Within r²SCAN, MnTa3S8 (P63mc) is found to have a plasma frequency of 2.42 eV, a rms Fermi velocity of 3.87 ×10⁵ m/s, a resistivity times mean free path of 35.1 ×10⁻¹⁶ Ω m², a lowest plasma frequency of 0.73 eV, a highest plasma frequency of 2.92 eV and a resistivity times mean free path along best axis of 24.7 ×10⁻¹⁶ Ω m².

Within r²SCAN, Zn9CuMn2 (P-1, no. 2) is found to have a largest spin moment within a sphere of 3.55 μB.

Within r²SCAN, MnFe6Co (R-3m) is found to have a magnetisation of 2.61 T and a spin polarisation at Fermi level of -44 %.

Within r²SCAN, La3C3Cl2 (P21/c) is found to have a nearest neighbours (C–C) of 1.33 Å, a nearest neighbours (La–C) of 2.43 Å and a nearest neighbours (La–Cl) of 2.94 Å.

Within r²SCAN+rVV10, Fr3O4At (Imm2) is found to have a calculated band gap of 2.2 eV.

Within r²SCAN, Pt4ScCa2Ge3 (P-4m2, no. 115) is found to have a mean Bader basin volume (Ca) of 13.5 Å³, a mean Bader basin volume (Sc) of 10.9 Å³, a mean Bader basin volume (Pt) of 25.3 Å³ and a mean Bader basin volume (Ge) of 17.5 Å³.

Within r²SCAN, InNi2P (Pmmn, no. 59) is found to have a states at the Fermi level per eV per atom of its element (Ni 3d) of 0.42, a states at the Fermi level per eV per atom of its element (In 5s) of 0.079, a states at the Fermi level per eV per atom of its element (In 5p) of 0.18 and a states at the Fermi level per eV per atom of its element (P 3p) of 0.34.

Within r²SCAN, Al12Rh4Eu3 (P63/mmc, no. 194) is found to have a site moments (Eu) of 6.75 μB.

Within r²SCAN, Sn4PtPd3La2 (P-4m2, no. 115) is found to have a permittivity at 633 nm (ε1) of -6.3 and a permittivity at 633 nm (ε2) of 14.

In the lab, Cu4O3 (paramelaconite, I41/amd) shows a smallest direct gap of 1.37 eV (film, 300 K, UV-Vis-NIR transmission and reflectance). paramelaconite (Cu4O3) was studied in HSE06, where its calculated least direct gap equals 2.50 eV.

Within HSE06, Sr2ZnF6 (P21/c) is found to have a calculated least direct gap of 7.78 eV and a calculated band gap with spin-orbit coupling of 7.77 eV.

Within HSE06, AgScTe3 (P21/m) is found to have a calculated least direct gap of 0.45 eV, a calculated band gap with spin-orbit coupling of 0.16 eV and a calculated least direct gap with spin-orbit coupling of 0.47 eV.

Within r²SCAN, GaAl3O6 (R-3) is found to have an electron density of states mass of 0.39 m_e, an effective density of conduction states at 300 K of 6.2e+18 per cm³, a distance to the next conduction band of 1.78 eV, a hole mass of 3.2 m_e, a hole density of states mass of 9.6 m_e and an effective density of valence states at 300 K of 7.5e+20 per cm³.

Within r²SCAN+rVV10, PbCd2Cl6 (P-31m) is found to have a shear modulus of 11.8 GPa, a Young's modulus of 32.3 GPa, a Poisson ratio of 0.37, a density of 4.42 g/cm³, a hydrostatic bulk modulus of 39.3 GPa and a universal anisotropy index of 1.3.

Within r²SCAN+rVV10 shifted to the HSE06 gap, C13H20O4 (C2) is found to have a refractive index at 589 nm (at 20° from a) of 1.57, a refractive index at 589 nm (at 34° from c) of 1.58 and a refractive index at 589 nm (along b) of 1.58.

Within r²SCAN, Pd2ThY (Amm2, no. 38) is found to have a reflectance (450 nm) of 44 %, a reflectance (550 nm) of 49 %, a reflectance (633 nm) of 50 % and a reflectance (650 nm) of 49 %.